First-principles data

HfSSe (space group No. 156), 2D sheet, 4-layer by PBE+D3(BJ) → valence band maximum below the vacuum level 5.69 eV
cinnabar HgTe (10-10) surface, thickness t = 9.6 Å by WC → valence band maximum below the vacuum level 4.62 eV [expt.: HgTe (F-43m): ionisation energy = 5.5 eV (photoelectric threshold)]
Sn2Ge2Te3Se, sheet by r2SCAN+rVV10 (remark: doubtful) → valence band maximum below the vacuum level 4.56 eV
Al2O3 (11-20) surface (space group No. 160), thickness t = 4.5 Å by HSE06@PBE → valence band maximum below the vacuum level 7.69 eV
ferroelectric orthorhombic ZrO2 (100) surface, thickness t = 10.5 Å by DFT-PBE (remark: doubtful: the cells may differ in a second way, such as a distortion that only some of them made, so their differences needn't come from the stated change) → valence band maximum below the vacuum level 7.29 eV
LiCuS (space group P42/mmc), (101) surface, 9.5 Å film by PBE+D3 → valence band maximum below the vacuum level 3.42 eV
GeSb2STe3 (space group No. 160), 2D sheet, layer count 1 by rev-vdW-DF2 (remark: doubtful) → valence band maximum below the vacuum level 5.16 eV
TiO2, (100) film, about 9 Å thick, with S for the outermost O by DFT-PBE → valence band maximum below the vacuum level 6.24 eV
Ga4GeS8 (space group C2/m), (110) surface, 7.0 Å film by DFT-PBEsol (remark: doubtful: the cells may differ in a second way, such as a distortion that only some of them made, so their differences needn't come from the stated change) → valence band maximum below the vacuum level 6.44 eV
Sc2Ge2Se5 (space group P-3m1), sheet, 2 layers by rVV10 → valence band maximum below the vacuum level 5.99 eV
ordered GeS0.5Se0.5 (space group No. 26), 2D sheet, 3-layer by rVV10 (remark: doubtful) → valence band maximum below the vacuum level 4.68 eV [expt.: GeS0.5Se0.5 (alloy, Pnma): ionisation energy = 5.6 eV (XPS)]
MgSe, (11-20)-cut slab, approx. thickness 8 Å, Te instead of the outermost Se by PW91 → valence band maximum below the vacuum level 6.15 eV
C (space group Fd-3m), (111) surface, 16.4 Å film, hydrogen-capped by PBE+D2 → valence band maximum below the vacuum level 3.44 eV
zincblende SnC (110) surface, 9.0-Å-thick slab passivated with hydrogen by optB88-vdW → valence band maximum below the vacuum level 4.79 eV
BiSbI6, sheet by DFT-PBE → valence band maximum below the vacuum level 6.34 eV
chalcopyrite CdGeAs2 (space group I-42d), (110) surface, 6.3 Å film by HSE06+D3(BJ) → valence band maximum below the vacuum level 5.48 eV
In6SbAs2P3 (space group P31m), (10-10) surface, 13.0 Å film by hybrid DFT (HSE06) → valence band maximum below the vacuum level 5.30 eV
BiSb5Te9 (space group Cm), sheet, 2 layers by PBE+D4 → valence band maximum below the vacuum level 4.86 eV
zincblende GaAs (110) surface (space group No. 216), thickness t = 22.4 Å by DFT-PBEsol → valence band maximum below the vacuum level 4.90 eV [expt.: ionisation energy = 5.5 eV (zinc blende, single crystal, (110) face, cleaved in UHV)]
CaCuP (space group P63/mmc), (11-20) surface, 8.0 Å film by DFT (r2SCAN) → valence band maximum below the vacuum level 3.68 eV
Al3GaTe4, sheet by DFT (LDA) → valence band maximum below the vacuum level 5.03 eV
MgSiN2 (11-20) surface (space group No. 156), thickness t = 6.2 Å by DFT (r2SCAN) → valence band maximum below the vacuum level 5.17 eV
InAl2P3 (100) surface (space group No. 119), thickness t = 4.0 Å by DFT-PBEsol → valence band maximum below the vacuum level 5.65 eV
SnS2 (001) surface (space group No. 227), thickness t = 7.8 Å by HSE06@PBE → valence band maximum below the vacuum level 6.60 eV [expt.: SnS2 (2H polytype, hexagonal layered, P-3m1): ionisation energy = 6.44 eV (single crystal, (001) face, 300 K, XPS valence band and secondary electron cut-off)]